Simulation summary

## Mn3Si (space group Pm-3n), P = 6 GPa
LDA results
total magnetic moment per atom: 0.29 μ_B/atom

## U3Si2C2 (space group I4/mmm)
r2SCAN results
total magnetic moment per atom: 0.76 μ_B/atom

## Mn3Fe3Pt2Ni2 (space group P4mm)
optB88-vdW results
density of states N(E) averaged over approximately EF ± 0.2 eV: 0.798 states/eV per atom
spin polarisation in the vicinity of the Fermi level: -5.23 %
maximum site-projected spin moment: 3.493 μB

## Na2IrF6 (space group P-31m), P = 2.5 GPa
SOGGA results
density of states N(E) averaged over approximately EF ± 0.2 eV: 0.824 states/eV per atom
spin polarisation in the vicinity of the Fermi level: -97.84 %
maximum site-projected spin moment: 0.692 μB

## Co6Cu2AgAl6 (space group Fmmm)
N12 results
density of states N(E) averaged over approximately EF ± 0.4 eV: 0.750 states/eV per atom
spin polarisation in the vicinity of the Fermi level: -46.21 %
maximum site-projected spin moment: 1.085 μB

## ReMoVSe5Te (space group Cm), +1.8% shear deformation between [010] and [100]
r²SCAN+D3(BJ) results
strain energy per atom: 0.596 meV/atom
shearing stress: 0.503 GPa

## C2BiO3 (space group C2/m)
r²SCAN+rVV10 results
formation energy: -0.93 eV/atom

## C12O12Ru4S4 (space group I-43m), P = 4.5 GPa
optB88-vdW results
calculated energy gap: 2.49 eV

## Pd5Ni2Sb (space group I4/mmm)
PBEsol results
incompressibility: 191 GPa

## C2H4N2S2 (space group P21/c), at 3 GPa
evGW@r²SCAN results
calculated energy gap: 4.34 eV

## Au4Ni (space group I4/mmm)
HISS results
density of states N(E) averaged over approximately EF ± 0.2 eV: 0.258 states/eV per atom

## Cu4AgAl5 (space group P4/mmm), ε = +2.4% along [110], all other strain components zero
PBEsol results
remark: doubtful: the k-mesh, or the interpolation on it, may be too coarse
strain energy per atom: 5.214 meV/atom
uniaxial stress σ (positive in tension): 4.806 GPa

## BaSr2CaMg4Co4Sn8 (space group I4/mmm), in the BaSr2CaMg4Co4Ga8 lattice
r2SCAN results
density of states N(E) averaged over approximately EF ± 0.4 eV: 0.430 states/eV per atom

## BaTiSe3 (space group P3m1), +4.5% shear deformation between [0001] and [11-20]
PBE0 results
calculated minimum direct energy gap: 1.970 eV
observed: unstrained BaTiSe3 (P31c): band gap 0.2 eV (lowest absorption edge in polarised infrared transmission)

## In2BiSe (space group Imma)
r2SCAN results
incompressibility: 51 GPa

## TiFe6Ge4Si2 (space group P6/mmm)
r2SCAN results
remark: doubtful: this method may have relaxed the cell to another structure than the given one
average volume per atom: 13.1 Å^3/atom